DFT results

Calculations on PdIn (P213) with PBEsol yield a volume of 17.5 Å³/atom.
With r2SCAN, we obtain for B1 TiC a volume of 10.1 Å³/atom. In experiments on it, the volume is 10.13 Å³/atom (diffraction).